Substitutional lead in bct Sn (I4/mmm) (12.5% Pb) was studied in LDA, where its density of states within about 0.4 eV of the Fermi level equals 0.549 states/eV per atom.
In the lab, Sr3Fe2O5Br2 (I4/mmm) shows an ordered moment of 4.08 μB (for Fe, 4 K, neutron powder diffraction). Within LDA, tetragonal Sr3Fe2O5Br2 (I4/mmm) (remark: not the ground state) is found to have a density of states within about 0.4 eV of the Fermi level of 0.362 states/eV per atom, a spin polarisation near the Fermi level of -24.84 % and a largest spin moment on one atom of 3.150 μB.